DFT results

GeSiCSn (11-20) surface (space group R3m), 3.8 Å film
functional: PBE
ionization energy: 4.86 eV

LaSO (110) surface (space group Cmce), 10.7 Å film
functional: revTPSS
ionization energy: 3.50 eV

ordered GeSe₀.₇₅S₀.₂₅, isolated sheet
functional: PBE
ionization energy: 4.14 eV

orthorhombic GeSe, isolated sheet, 1 layer
functional: HSE06@PBE
ionization energy: 4.95 eV
measured: GeSe (orthorhombic (GeS-type, Pnma)): ionisation energy 5.47 eV (photoemission)

MgZnO2 (space group P3m1), (11-20) surface, 9.8 Å film
functional: HSE06
ionization energy: 6.80 eV

Cd₂PCl, film with its surfaces parallel to the (11-20) planes, about 9 Å thick (on the ordered crystal's own axes), with Bi for the outermost P
functional: PBE
ionization energy: 4.70 eV

rock-salt ScN (001) surface, 13.6 Å film
functional: r2SCAN
ionization energy: 3.71 eV

TlI, (110) film, about 15 Å thick, with In for the outermost Tl
functional: r2SCAN
ionization energy: 5.19 eV

wurtzite InAs (10-10) surface, 7.4 Å film
functional: LDA
ionization energy: 5.01 eV
measured: InAs (F-43m): ionisation energy 5.42 eV

Ga₆Te₂SSe₃, isolated sheet
functional: PBEsol+SOC
remark: doubtful
ionization energy: 5.49 eV

α-PbO, isolated sheet, 2 layers
functional: r2SCAN+rVV10
ionization energy: 4.48 eV

CdI2-type PtO₂, isolated sheet, 1 layer
functional: rev-vdW-DF2
ionization energy: 7.24 eV